Within PET-OMat-S (machine-learned potential), cubic Ag2O (Pn-3m) is found to have an average volume per atom of 19 Å³/atom. As measured, Ag2O (Pn-3m) has a volume of 17.50 Å³/atom (diffraction).

KHInBP2O9 (P-1) was studied in DFT-PBE, where its average volume per atom equals 13 Å³/atom.

Within MACE-MPA-0 (machine-learned potential), Sn2Ni3Au2 (C2/m) is found to have an average volume per atom of 17 Å³/atom.

Within SevenNet-0 (machine-learned potential), PbFeHf (P-62m) is found to have an average volume per atom of 20 Å³/atom.